First-principles data

MgPb$_{2}$SeTe$_{2}$ (Immm, no. 71); LDA; calculated band gap 0.60 eV
Bi$_{2}$STeH$_{2}$ (P$\bar{3}$m1, no. 164); RPA@r2SCAN (remark: doubtful: it includes the strain energy of another functional's geometry); formation energy from the elements 0.16 eV/atom
BaMg2Au3 (P4/mmm); PBEsol; single-crystal elastic constant C44 31.15 GPa; Poisson's ratio ν$_{H}$ in the Hill approximation 0.317; v$_{L}$ (polycrystal) 3.176 km/s; polycrystalline shear wave velocity 1.646 km/s; Debye temperature from elastic constants 198.7 K
gold (Au) (Cmcm, no. 63); r2SCAN; D(E) averaged from about 0.2 eV below to about 0.2 eV above E$_{F}$ 0.278 states/eV per atom; avg. Fermi velocity v$_{F}$ 13.65 10⁵ m/s; arithmetic mean of the Voigt and Reuss shear moduli 22.02 GPa; E$_{Hill}$ 62.99 GPa; Poisson's ratio ν$_{H}$ in the Hill approximation 0.430; v$_{L}$ (polycrystal) 3.108 km/s; vs lab value: Au (Fm-3m): shear modulus 27.5 GPa, Young's modulus 79 GPa, Poisson's ratio 0.44 (annealed), longitudinal speed of sound 3240 m/s (293 K, hard-drawn)
Cu2ZnSnS4 (I-4), +1.6% biaxial strain in the (110) plane; PET-OMat-S (machine-learned potential); strain energy 4.008 meV per atom; average of the two in-plane principal stresses (tension taken as positive) 1.939 GPa
C20H16 (P-1), at 1.5 GPa; SCC-DFTB+LJ (tight binding); calculated lowest direct band-gap energy E$_{dir}$ 3.709 eV
AgNi$_{3}$In (P$\bar{1}$, no. 2); PBEsol; magnetization M 0.08 Bohr magnetons per atom
selenium(IV) oxide (SeO$_{2}$) (Pmc2$_{1}$, no. 26), under biaxial strain of +0.75% in the (100) plane; HSE06+D3; calculated lowest direct band-gap energy E$_{dir}$ 5.559 eV; median energy of optical transitions 9.159 eV; strain energy -0.054 meV per atom; average of the two in-plane principal stresses (tension taken as positive) 0.312 GPa